* ZrPt2Si2 (I4/mmm): HSE06 electronic DOS in a window of about ±0.2 eV centered on the Fermi energy 0.450 states/eV per atom
* NaLiNb2S4 (P-3m1): mBEEF computed band gap Eg 0.9 eV
* orthorhombic GaAl4As4Sb (Imm2, no. 44), (001) biaxial strain, ε = -0.75%: PBEsol cell volume per atom 24 Å³ per atom
* rhombohedral Li4Zn3 (R-3m, no. 166), initially C2/m: PET-OMAD-S (machine-learned potential) cell volume per atom 14 Å³ per atom
* tetragonal Hg2Be5S7 (I-4m2, no. 119): DD-r2SCANH+SOC computed band gap Eg 2.2 eV
* orthorhombic Ni4AgCu (Amm2, no. 38): PET-OMat-S (machine-learned potential) shear modulus (VRH average) 51.39 GPa, E_Hill 139.2 GPa, isotropic Poisson ratio (VRH) 0.354, polycrystalline longitudinal sound velocity 4.949 km s⁻¹, vt (polycrystal) 2.353 km s⁻¹, Debye temperature ΘD from the average sound velocity 343.1 K
* paraelectric barium aluminate, [0001] axis strained by +2.4%, remaining dimensions unchanged: HSE06 computed direct band gap 5.707 eV, E_strained − E_unstrained 5.499 meV/atom, uniaxial stress (tension positive) 5.074 GPa; vs measured: unstrained BaAl2O4 (P63): band gap 5.8 eV (approximate)
* rocksalt tin arsenide: HSE06 electronic DOS in a window of about ±0.2 eV centered on the Fermi energy 0.296 states/eV per atom, mean carrier speed at the Fermi energy 15.82 10⁵ m/s
* monoclinic IrGeTe4 (P2/m, no. 10), cell parameters taken from IrSnTe4: LDA electronic DOS in a window of about ±0.2 eV centered on the Fermi energy 0.453 states/eV per atom
* cubic perovskite SrTaO3 (Pm-3m): r2SCAN+rVV10 cell volume per atom 13 Å³ per atom
* tetragonal V5Ir4Pd (P4/mmm, no. 123): r2SCAN ΔEf -0.5 eV per atom
* tetragonal TiCoCu (I4mm, no. 107), under 5 GPa: r2SCAN electronic DOS in a window of about ±0.2 eV centered on the Fermi energy 0.606 states/eV per atom, mean carrier speed at the Fermi energy 2.681 10⁵ m/s, spin polarisation near the Fermi level -46.08 %, largest single-site spin moment (m_max) 1.202 Bohr magnetons
* rhombohedral Al5N2PAs2 (R3m, no. 160): PBEsol cell volume per atom 17 Å³ per atom
* rhombohedral CrAl2Mo2C5 (R3m, no. 160): PBEsol net magnetization 0.1 Bohr magnetons per atom
* LaCoPtSi2 (P4/nmm): PBEsol vt (polycrystal) 2.648 km s⁻¹, Debye temperature ΘD from the average sound velocity 344.4 K
* rhombohedral ScTi2MnO6 (R3, no. 146): r2SCAN net magnetization 0.6 Bohr magnetons per atom
* C2H6Mg (P21/c): PET-MAD-S 1.6+D3(BJ) (machine-learned potential) ΔEf -0.1 eV per atom
* tetragonal scheelite bismuth vanadate: r2SCAN hole effective mass (harmonic mean over directions) 1.175 mₑ
* TaGe2 (Pnma), on the lattice of MoGe2: PBEsol computed band gap Eg 0.0 eV; vs measured: unstrained TaGe2 (C40, P6222): band gap 0 eV (a metal, no gap)
* trigonal In5Ga2AlN8 (P3m1, no. 156), sheared by +1.12% between the [1-100] and [11-20] axes: HSE06 computed direct band gap 1.254 eV, E_strained − E_unstrained 0.395 meV/atom, shear component of the stress tensor 0.812 GPa
* Al2Se3 (Pna21): PET-MAD-S 1.6 (machine-learned potential) cell volume per atom 22 Å³ per atom; vs measured: Al2Se3 (Cc): volume 24.63 Å³/atom (diffraction)
* Rb2CuPo2 (Ibam): PET-MAD-S 1.6 (machine-learned potential) lowest q = 0 optical phonon frequency ν_opt (minus sign if imaginary) 31.00 1/cm
* tetragonal TaTi6 (I4/mmm, no. 139): PBEsol lowest q = 0 optical phonon frequency ν_opt (minus sign if imaginary) 65.57 1/cm
* orthorhombic Co4RhNiAl6 (Imm2, no. 44): PBEsol lattice parameter a 4.048 angstrom, length of lattice vector b 5.708 angstrom, unit-cell parameter c 12.15 angstrom, theoretical density 6.617 g/cm3, average nearest-neighbor distance 2.450 angstrom, shortest center-to-vertex distance in the Rh coordination polyhedron 2.503 angstrom